{"compound": "Hf2PdSi2", "space_group": "Immm, no. 71", "system": "at 4.5 GPa", "method": "DFT-HSE06", "mean density of states in a window of roughly ±0.2 eV centred on EF [states/eV per atom]": 0.391}
{"compound": "Ba2ZrPbO6", "space_group": "Fm-3m, no. 225", "method": "SevenNet-l3i5 (machine-learned potential)", "remark": "doubtful: the cell and its end members may not have kept one structure", "E_mix (ref. BaZrO3 and BaPbO3, both Pm-3m) [meV per atom]": -17.21}
{"compound": "SnSi2C", "space_group": "R3m, no. 160", "method": "DFT-PBEsol", "theoretical band-gap energy [eV]": 0.00}
{"compound": "Cd3Mg4S6Se", "space_group": "R3m", "method": "DFT (LDA)", "electron band mass [m0]": 0.17}
{"compound": "ordered Mg0.75Cd0.25Te", "space_group": "P-43m, no. 215", "method": "r2SCANh", "theoretical smallest valence-to-conduction band gap at the same k-point [eV]": 2.903, "experiment": "Mg0.75Cd0.25Te (alloy, F-43m): band gap = 2.8 eV (film)"}
{"compound": "SrCu2SiS4", "space_group": "I-42m, no. 121", "system": "+2.4% biaxial strain in the (001) plane", "method": "DFT-r2SCAN", "atomic volume [Å3/atom]": 19.9}
{"compound": "ZrAu3", "space_group": "P6_3/mmc, no. 194", "method": "DFT-PBEsol", "ΔEf [eV atom⁻¹]": -0.46}
{"compound": "SrLaNaSSe2", "space_group": "Cmcm, no. 63", "system": "on the lattice of SrLaAgSSe2", "method": "DFT-HSE06", "theoretical smallest valence-to-conduction band gap at the same k-point [eV]": 2.836}
{"compound": "CdSc2S4", "space_group": "P-42m, no. 111", "method": "PET-OMat-S (machine-learned potential)", "C44 [GPa]": 12.28, "VRH Poisson's ratio": 0.330, "polycrystalline P-wave velocity [km s⁻¹]": 3.759, "isotropic aggregate VS [km s⁻¹]": 1.892, "Debye temperature from elastic constants [K]": 210.1}
{"compound": "Ti4CdC2P", "space_group": "P-6m2, no. 187", "method": "OFR2", "atomic volume [Å3/atom]": 13.6}
{"compound": "ordered W0.5Mo0.5", "space_group": "C2/m, no. 12", "method": "MACE-MPA-0 (machine-learned potential)", "ΔEf [eV atom⁻¹]": 0.00}
{"compound": "K4Pt2S2TeSe", "space_group": "Cm, no. 8", "method": "DFT-HSE06", "remark": "doubtful", "hole effective mass (harmonic mean over directions) [m0]": 1.588}
{"compound": "ZrTiGeSi3", "space_group": "C2", "method": "DFT-r2SCAN", "atomic volume [Å3/atom]": 15.8}
{"compound": "tetragonal zircon BiVO4", "space_group": "I41/amd", "system": "+2.25% biaxial strain in the (001) plane, other dimensions held", "method": "DFT-PBEsol", "remark": "without LO-TO splitting", "ω_max(Γ) [cm-1]": 835, "experiment": "unstrained BiVO4 (I41/amd): highest zone-centre phonon = 858 cm⁻¹ (Raman)"}
{"compound": "Mo2AlNi", "space_group": "Cmmm, no. 65", "method": "DFT (LDA)", "average Fermi velocity [10⁵ m/s]": 3.254, "largest on-site spin moment [Bohr magnetons]": 0.000}
{"compound": "CdZn2SSe2", "space_group": "Cm, no. 8", "method": "DFT-HSE06", "theoretical smallest valence-to-conduction band gap at the same k-point [eV]": 2.125}
{"compound": "MnVF6", "space_group": "R-3", "method": "DFT-PBEsol", "min. optical phonon freq. at Γ (imag. as negative) [cm-1]": 102.9}
{"compound": "VF5", "space_group": "P4/n, no. 85", "system": "at 1.5 GPa", "method": "rVV10", "min. optical phonon freq. at Γ (imag. as negative) [cm-1]": 81.94}
{"compound": "HfTa2N", "space_group": "P4/nmm", "system": "at 6 GPa", "method": "DFT-r2SCAN", "relative volume change [%]": -2.524}
{"compound": "ZnMoSe4", "space_group": "P2/c, no. 13", "method": "PET-MAD-S 1.6 (machine-learned potential)", "remark": "without LO-TO splitting", "ω_max(Γ) [cm-1]": 280}
{"compound": "Ni5SiAs", "space_group": "P4/mmm", "method": "DFT-r2SCAN", "atomic volume [Å3/atom]": 11.6}
{"compound": "YZrInGa", "space_group": "P4mm", "method": "OFR2", "remark": "doubtful", "average Fermi velocity [10⁵ m/s]": 3.018}
{"compound": "K2AuBrCl3", "space_group": "Amm2, no. 38", "method": "r2SCAN+SOC", "E_mix (ref. K2AuBr4 and K2AuCl4, both P4/mmm) [meV per atom]": 0.110}
{"compound": "Ag3AuSe2", "space_group": "R32, no. 155", "method": "optB88-vdW", "mean density of states in a window of roughly ±0.4 eV centred on EF [states/eV per atom]": 0.102}
{"compound": "BN", "space_group": "P-6m2, no. 187", "system": "at 1.5 GPa", "method": "DFT-HSE06", "theoretical band-gap energy [eV]": 5.62, "experiment": "BN (P-6m2) at ambient pressure: optical gap = 6.04 eV (deep-UV cryogenic micro-photoluminescence of the exciton)"}
{"compound": "HfZr2Ru3", "space_group": "P4/mmm, no. 123", "system": "-4.5% uniaxial strain along [001], other dimensions held", "method": "MACE-MPA-0 (machine-learned potential)", "min. optical phonon freq. at Γ (imag. as negative) [cm-1]": 74.90}
{"compound": "CaRh2", "space_group": "Fd-3m", "method": "OFR2", "atomic volume [Å3/atom]": 17.3}
{"compound": "Rh2PdAuNi4Ge4", "space_group": "I4mm, no. 107", "system": "+1.6% biaxial strain in the (001) plane", "method": "DFT-r2SCAN", "strain component in the direction normal to (001) [%]": -1.448}
{"compound": "Bi2WO6", "space_group": "Aea2, no. 41", "method": "evGW0@r2SCAN", "theoretical band-gap energy [eV]": 3.71}
{"compound": "PtPdSn4", "space_group": "P4/mmm, no. 123", "method": "PET-OMAD-S (machine-learned potential)", "B0 [GPa]": 92}
{"compound": "ScAlO3", "space_group": "P21/m", "method": "DFT-PBEsol", "B0 [GPa]": 154, "experiment": "ScAlO3 (GdFeO3-type perovskite, Pnma): bulk modulus = 218 GPa (isothermal, from high-pressure compression)"}
{"compound": "BaHgSe2", "space_group": "Amm2", "system": "-1% uniaxial strain along [100]", "method": "DFT-r2SCAN", "longest Se bond length in the first coordination shell [Å]": 2.648, "average Poisson strain [%]": 0.265}